Computed values

Formula, Space group, Functional, V/N [Å3/atom], expt.
CaGe2As2, R-3m, r2SCAN, 22.5, -
SrPtF6, R-3, r2SCAN, 12.8, -
B33 ZrNi, Cmcm, PBEsol, 16.1, volume = 16.65 Å³/atom (diffraction)
LiPt2Be, R-3m, r2SCAN, 11.7, -
4H-SnS2, P63mc, r²SCAN+rVV10, 23.1, -
Li2Mg4Hf9N14, C2/m, r²SCAN+rVV10, 11.5, -
Hf2Nb4Pt, I4/mmm, r2SCAN, 18.5, -
Li2SnGeO4, Cm, PBEsol, 12.1, -
KNiSe2, R-3m, r2SCAN, 22.3, -
BaCrTe2, Cmcm, r²SCAN+rVV10, 36.2, -
Li2HgGeTe4, I-42m, r²SCAN+rVV10, 27.7, -
Cs4NaBiSe, R3m, HSE06, 56.2, -